| compound | symmetry | system | method | remark | result | expt. |
|---|---|---|---|---|---|---|
| LiZnP | F-43m | - | PET-MAD-S 1.6 (machine-learned potential) | - | bulk modulus B$_{0}$ 67 GPa | - |
| ScTi3N4 | Cmmm | - | DFT (PBEsol) | - | electronic DOS in a window of about ±0.4 eV centered on the Fermi energy 0.368 states/eV per atom | - |
| Zn$_{2}$PI | R3m | Ge$_{\mathrm{P}}$ defect, 1 in 7 | HSE06 hybrid DFT | doubtful: a missing or small moment may come from starting with too little spin, or none | total magnetization of the cell 0.000 μB; maximum local spin moment 0.000 μB | - |
| ordered In$_{0.8}$Al$_{0.2}$N (110) surface | C2/m | 9.1 Å film | PET-OMat-S (machine-learned potential) | - | surface energy γ 1.49 J m-2 | - |
| Sn2PbSi5 | Cm | In substituting for Pb, 1 in 4 | DFT (PBE) | - | a-axis lattice constant 8.194 angstrom; lattice parameter b 8.428 angstrom; unit-cell parameter c 6.051 angstrom; average nearest-neighbor distance at the 4-coordinate dopant site 2.639 angstrom; ΔV/V (per-atom volumes) -0.684 % | - |
| CsLiS | P6$_{3}$/mmc | - | rSCAN | doubtful: it includes the strain energy of another functional's geometry | formation energy -1.30 eV per atom | - |
| TiSnO$_{4}$ (100) surface | I$\bar{4}$m2 | 7.8 Å film | AM05 | - | surface energy γ 0.63 J m-2 | - |
| MgSc$_{2}$S$_{4}$ thiospinel | - | - | r2SCAN meta-GGA | - | a-axis lattice constant 10.66 angstrom; mass density 2.656 g/cm^3; mean distance to the closest neighbouring atom 2.488 angstrom; average distance between Mg and its 4 nearest neighbours 2.447 angstrom | a = 10.627 Å (diffraction) |
| GeSb$_{2}$Te$_{4}$ | R3m | atomically thin sheet, 1 layer | HSE06 hybrid DFT | - | calculated bandgap energy 0.67 eV | - |
| B1 NaCl | - | - | r2SCAN meta-GGA | - | calculated smallest direct gap 5.807 eV | band gap = 8.5 eV (NaCl type) |
| ordered Li$_{2}$Se$_{0.75}$S$_{0.25}$ | Pm$\bar{3}$m | - | DFT (PBE) | - | bulk modulus B$_{0}$ 35 GPa | - |
| V$_{3}$BiSb | R$\bar{3}$m | - | rev-vdW-DF2 | - | electronic DOS in a window of about ±0.4 eV centered on the Fermi energy 0.920 states/eV per atom | - |
| FePd | R$\bar{3}$m | - | EAM (force field) | - | C44 46.01 GPa | - |
| GaBSb2 | R3m | neutral Sb-on-B antisite, 28-atom cell, from the pure elements | DFT (PBEsol) | - | energy of formation 0.11 eV | - |
| SiS2-type BeI$_{2}$ | - | - | PBE+D3(BJ) | - | static relative permittivity 4.9 | - |
| Ru2CoCuAl2 | Cmmm | (100) surface, 6.2 Å film | WC | doubtful: it includes the strain energy of another functional's geometry | surface energy γ 2.59 J m-2 | - |
| ordered Ta$_{0.375}$Nb$_{0.625}$N | Pm | Bi$_{\mathrm{Nb}}$ defect (site 1 of 5), 1 in 10 | PET-OMat-S (machine-learned potential) | - | substitution energy E$_{sub}$ 5.98 eV | - |
| wurtzite AlAs (10$\bar{1}$0) surface | - | 7.0 Å film | HSE06@PBE | - | IP 5.80 eV | AlAs (F-43m): ionisation energy = 6 eV |
| Ti2AlN | P63/mmc | - | DFT (PBEsol) | - | volume per atom 12.9 Å3/atom | - |
| Cd | - | (111) film, about 13 Å thick | DFT (PBE) | - | vacuum work function 4.02 eV | - |
| AlBN$_{2}$ | - | atomically thin sheet | revPBE | doubtful: the cell and its end members may not have kept one structure | mixing enthalpy ΔH$_{mix}$ with respect to BN and AlN in the same 2D structure 289.7 meV/atom | - |
| Co (001) surface | Fd$\bar{3}$m | 4.3 Å film | DFT (PBEsol) | - | surface energy γ 2.82 J m-2 | Co (Fm-3m): mean surface energy = 1.95 J/m² (solid-vapour, near melting point) |
| W$_{3}$MoS$_{4}$Te$_{4}$ | Pm | V$_{\mathrm{S}}$ (q = 0) defect (site 4 of 4), 24-atom cell | DFT-LDA | - | electronic DOS in a window of about ±0.4 eV centered on the Fermi energy 0.367 states/eV per atom | - |
| B1 ZnO | - | - | WC | - | calculated smallest direct gap 1.924 eV | ZnO (P63mc): band gap = 3.2 eV (bulk) |